Computed values

DFT-HSE06 gives ZnWO4 (P21/c) (remark: doubtful: the cells may differ in a second way, such as a distortion that only some of them made, so their differences needn't come from the stated change) a calculated electronic band gap of 2.2 eV.
DFT-HSE06 gives the (100) face of ScPd₇Ga₂ (I4/mmm, No. 139) (6.0 Å thin film) a calculated electronic band gap of 0.0 eV.
DFT-HSE06 predicts that the (100) face of LiFeO₃ (Pnna, No. 52) (9.5 Å thin film) (remark: not the ground state) has a calculated electronic band gap of 0.8 eV.
HISS gives CdGeTeO₆ (P312, No. 149) a calculated electronic band gap of 4.8 eV.
DFT-HSE06 gives the (010) surface of RbBeCl3 (Cmc21) (13.7 Å film) a calculated electronic band gap of 6.4 eV.
HISS gives a film with its surfaces parallel to the (001) planes of Mg₆Pt₅Ag (film thickness ca. 14 Å, Miller indices {101} referred to the underlying tetragonal lattice) a calculated electronic band gap of 0.0 eV.
DFT-HSE06 predicts that BaHOBr (Pnma) has a calculated electronic band gap of 5.7 eV.
DFT-HSE06 predicts that the (101) face of HfV₂Ga₄ (I4/mmm, No. 139) (8.0 Å thin film) has a calculated electronic band gap of 0.0 eV. As measured, bulk HfV2Ga4 (I4/mmm) has a band gap of 0 eV (a metal, no gap).
HISS predicts that NaGeP (P6₃mc, No. 186) has a calculated electronic band gap of 1.4 eV.
HSE03 predicts that the (100) face of Pd₈Al₂Sb (C2/m, No. 12) (6.6 Å thin film) has a calculated electronic band gap of 0.0 eV.
DFT-HSE06 predicts that the (10-10) surface of Sc6PtSe2 (P-62m) (12.9 Å film) has a calculated electronic band gap of 0.0 eV.
DFT-r2SCAN gives Co₂Ag₃Cu (P3m1, No. 156) a calculated electronic band gap of 0.0 eV.
r2SCAN+D3(BJ)-ATM gives the (100) face of NbSiC₂ (Pmn2₁, No. 31) (9.5 Å thin film) a calculated electronic band gap of 0.0 eV.
DFT-PBEsol predicts that Hf₂S (Cmcm, No. 63) has a calculated electronic band gap of 0.0 eV.
DFT-r2SCAN gives the (010) face of GaAl₄As₂Sb₃ (Cm, No. 8) (8.4 Å thin film) a calculated electronic band gap of 1.2 eV.
DFT-HSE06 predicts that a film with its surfaces parallel to the (112̄0) planes of Sc₂InS (approximately 9 Å thick, indexed in the ordered unit cell, with Se on the outermost S sites) has a calculated electronic band gap of 0.0 eV.